DFT results

According to r2SCAN, FeRu (Pm-3m) (remark: not the ground state) has a magnetic moment of 2.0 Bohr magnetons per atom.
According to WC, AlGa3O6 (Cm) (+1.6% uniaxial strain parallel to [010]) (remark: doubtful) has a mh* (harmonic average over directions) of 3.669 mₑ.
According to PBE+U, Cr3FeO6 (Cmc21) has a highest spin moment of any atom of 4.210 μB.
At the r2SCAN+rVV10 level, H2NiO2 (C2/m) shows a cell volume per atom of 8 Å3/atom. Experimentally, H2NiO2 (P-3m1) has a volume of 7.80 Å³/atom (293 K, diffraction).
According to r2SCAN, As2MgO8Si (Amm2) (remark: doubtful) has a mh* (harmonic average over directions) of 2.949 mₑ.
At the PET-OMat-S (machine-learned potential) level, Co2AgSn (Fm-3m) (remark: not the ground state) shows a cell volume per atom of 14 Å3/atom.
At the PBEsol level, SbAlP2 (R3m) shows a formation energy of 0.0 eV atom⁻¹.
At the PBEsol level, CaMg2PBi (P3m1) shows a lattice parameter a of 4.470 Å, a c-axis length of 7.255 Å, a density of 4.347 g/cm^3, a mean distance to the closest neighbouring atom of 2.754 Å, a distance from magnesium to the closest atom in its first coordination shell of 2.605 Å and a maximum first-shell bond length around magnesium of 2.813 Å.
According to MACE-MPA-0 (machine-learned potential), CoPtGeSi (Pmn21) (remark: without LO-TO splitting) has a maximum zone-center phonon frequency (no LO-TO splitting) of 413 cm^-1.
According to PBE, B6Ni19Y5 (P6/mmm) has a lattice parameter a of 4.971 Å and a c-axis length of 17.01 Å.
According to r2SCAN, S3W (Pm-3m) (under biaxial strain of +1.5% in the (001) plane) has a density of 4.470 g/cm^3, a mean distance to the closest neighbouring atom of 2.343 Å, a distance from sulfur to the closest atom in its first coordination shell of 2.319 Å, a maximum first-shell bond length around sulfur of 2.368 Å and a (001) out-of-plane strain of -0.615 %.
At the PBE level, C3GeSn4 (P-43m) shows a modulus of rigidity (Hill average) of 54.33 GPa, an aggregate Young's modulus Y (VRH) of 135.7 GPa, an elastic constant C11 of 142.6 GPa, an elastic constant C12 of 63.73 GPa, an elastic constant C44 of 67.36 GPa and a Poisson's ratio (Voigt–Reuss–Hill average) of 0.249.
At the EAM (force field) level, Ni2PdPt (I4/mmm) shows a cell volume per atom of 13 Å3/atom.
According to PBEsol, PbMgSSe (R3m) has a cell volume per atom of 23 Å3/atom.
According to Tersoff (force field), GeSi3 (P2/m) (under biaxial strain of -2.4% in the (100) plane) has a cell volume per atom of 20 Å3/atom.
At the r2SCAN+D3(BJ) level, 4H-Ag shows a cell volume per atom of 17 Å3/atom. Experiment gives Ag (P63/mmc) a volume of 18.04 Å³/atom (diffraction).